First-principles data

At the MS0 level, SrMg2Ir4Si4 (I-42m) (at 2.5 GPa) shows a density of states within about 0.4 eV of the Fermi level of 0.382 states/eV per atom. According to r2SCAN+SOC, Nb2SSeTe2 (P3m1, no. 156) has a density of states within about 0.4 eV of the Fermi level of 0.728 states/eV per atom. According to GFN1-xTB (tight binding), ZrSnPt3Se10 (P3m1) (+1.6% biaxial strain in the (0001) plane) (remark: doubtful: it relaxed to a cell whose proportions differ from the given one's by over 8%) has a density of states within about 0.4 eV of the Fermi level of 0.569 states/eV per atom, an energy relative to the unstrained cell of 2.753 meV/atom and a mean in-plane stress, positive in tension of 1.458 GPa. At the GGA-PBEsol level, WCrSi4C6 (P3m1, no. 156) (+2.4% biaxial strain parallel to (0001), zero out-of-plane strain) shows a density of states within about 0.4 eV of the Fermi level of 0.253 states/eV per atom, a spin polarisation near the Fermi level of 13.71 %, a largest spin moment on one atom of 1.905 μB and a mean in-plane stress, positive in tension of 12.03 GPa. At the r2SCAN+SOC level, TaNb2MoC4 (P1, no. 1) (ordered variant in Cm) (remark: doubtful: the cells may differ in a second way, such as a distortion that only some of them made, so their differences needn't come from the stated change) shows a density of states within about 0.4 eV of the Fermi level of 0.292 states/eV per atom. At the rev-vdW-DF2 level, NbW2Mo8 (C2/m, no. 12) shows a density of states within about 0.4 eV of the Fermi level of 0.582 states/eV per atom. According to PBEsol+D4+SOC, Sb3S4 (P63/m, no. 176) has a density of states within about 0.4 eV of the Fermi level of 0.380 states/eV per atom. According to GGA-PBEsol, Ti3CrN2 (Imma, no. 74) has a density of states within about 0.4 eV of the Fermi level of 0.714 states/eV per atom, a spin polarisation near the Fermi level of 12.72 % and a largest spin moment on one atom of 0.752 μB. At the GAM level, Y2FeC (Immm, no. 71) (ferromagnetic) shows a density of states within about 0.4 eV of the Fermi level of 1.002 states/eV per atom, a spin polarisation near the Fermi level of -19.82 % and a largest spin moment on one atom of 2.488 μB. According to BEEF-vdW, Pt2F5 (C2/c) has a density of states within about 0.4 eV of the Fermi level of 0.583 states/eV per atom. At the r2SCAN+rVV10 level, Hf3WSi2C6 (P3m1, no. 156) shows a density of states within about 0.4 eV of the Fermi level of 0.308 states/eV per atom. According to r²SCAN, TiVPd10 (C2/m, no. 12) has a density of states within about 0.4 eV of the Fermi level of 0.814 states/eV per atom, a spin polarisation near the Fermi level of 22.17 % and a largest spin moment on one atom of 1.652 μB. According to optPBE-vdW, TaSn3S4Te4 (Pm, no. 6) (in the TaMo3S4Te4 lattice) has a density of states within about 0.4 eV of the Fermi level of 0.442 states/eV per atom. According to GGA-PBEsol, La9Co2NiBi3 (P-3m1, no. 164) (-1.2% [1-100] uniaxial strain) (remark: doubtful: the cells may differ in a second way, such as a distortion that only some of them made, so their differences needn't come from the stated change) has a density of states within about 0.4 eV of the Fermi level of 0.969 states/eV per atom. At the r²SCAN level, Sc3Ag3VTe8 (R-3m, no. 166) (P = 6 GPa) shows a density of states within about 0.4 eV of the Fermi level of 0.325 states/eV per atom, a spin polarisation near the Fermi level of 45.79 % and a largest spin moment on one atom of 1.949 μB. According to optB86b-vdW, MgTiRh4Zn2 (P4/mmm, no. 123) (ordered P4/mmm structure with 100% unlike-atom pairs) has a density of states within about 0.4 eV of the Fermi level of 0.426 states/eV per atom. According to r²SCAN, Sb5GaP5As (Pmm2, no. 25) (in the In5GaP5As lattice) has a density of states within about 0.4 eV of the Fermi level of 0.466 states/eV per atom. At the r²SCAN level, Co5Cu4Ge2Sb (P3m1, no. 156) shows a density of states within about 0.4 eV of the Fermi level of 0.607 states/eV per atom, a spin polarisation near the Fermi level of -52.58 % and a largest spin moment on one atom of 1.791 μB. At the r²SCAN level, Cu5Co7 (P3m1, no. 156) (in the Rh5Co7 lattice) shows a density of states within about 0.4 eV of the Fermi level of 0.660 states/eV per atom, a spin polarisation near the Fermi level of -57.47 % and a largest spin moment on one atom of 2.111 μB. According to MVS, PbCa2CuSi2O8 (P-3m1, no. 164) (in the BaCa2CuSi2O8 lattice) has a density of states within about 0.4 eV of the Fermi level of 0.184 states/eV per atom, a spin polarisation near the Fermi level of -99.97 % and a largest spin moment on one atom of 0.755 μB. According to GGA-PBEsol, La2InTe (Imma, no. 74) has a density of states within about 0.4 eV of the Fermi level of 0.777 states/eV per atom and an energy relative to the R-3m order of 6.064 meV/atom. According to LDA, Mo3PtS4Te4 (P2/m, no. 10) has a density of states within about 0.4 eV of the Fermi level of 0.437 states/eV per atom. At the GGA-PBEsol level, Ba7Sb3N2 (I4/mmm, no. 139) (P = 3 GPa) shows a density of states within about 0.4 eV of the Fermi level of 0.469 states/eV per atom. At the mTASK level, MoSeTe (P-1) shows a density of states within about 0.4 eV of the Fermi level of 0.286 states/eV per atom. According to optPBE-vdW, HfIrSb (P-42m) has a density of states within about 0.4 eV of the Fermi level of 0.361 states/eV per atom and an energy relative to the F-43m order of 238.5 meV/atom. At the HSEsol level, V6AlSn (P-3, no. 147) shows a density of states within about 0.4 eV of the Fermi level of 0.873 states/eV per atom. According to LDA, TiFeIrZn (F-43m, no. 216) (two-up, two-down spin sequence) has a density of states within about 0.4 eV of the Fermi level of 1.142 states/eV per atom, a largest spin moment on one atom of 0.000 μB and an energy relative to the parallel start of 27.02 meV per Fe atom. At the GGA-PBEsol level, MnB2 (P6/mmm) (+2.4% uniaxial strain along [0001], other dimensions held) shows a density of states within about 0.4 eV of the Fermi level of 0.270 states/eV per atom, a largest spin moment on one atom of 2.255 μB, a magnetocrystalline anisotropy (positive for an easy axis) of -0.021 meV/atom, a magnetocrystalline anisotropy per volume (positive for an easy axis) of -0.437 MJ/m³, an orbital moment of the most magnetic element of 0.007 μB and an energy relative to the unstrained cell of 4.445 meV/atom. Experiment gives unstrained MnB2 (P6/mmm) an ordered moment of 2.6 μB (powder, for Mn, neutron diffraction). According to BEEF-vdW, CoGa2O6 (Pnnm, no. 58) (collinear AFM, moments changing sign from one (001) plane to the next) has a density of states within about 0.4 eV of the Fermi level of 0.519 states/eV per atom and a largest spin moment on one atom of 1.048 μB. According to OFR2, HfZrV6N8 (Fmmm, no. 69) has a density of states within about 0.4 eV of the Fermi level of 0.787 states/eV per atom. At the GGA-PBEsol level, Ta6MoW4Ir (Imm2, no. 44) shows a density of states within about 0.4 eV of the Fermi level of 0.499 states/eV per atom. According to mBEEF, Sc2CrCo9 (P4/mmm, no. 123) (remark: doubtful) has a density of states within about 0.4 eV of the Fermi level of 0.582 states/eV per atom, a spin polarisation near the Fermi level of -79.58 % and a largest spin moment on one atom of 2.687 μB.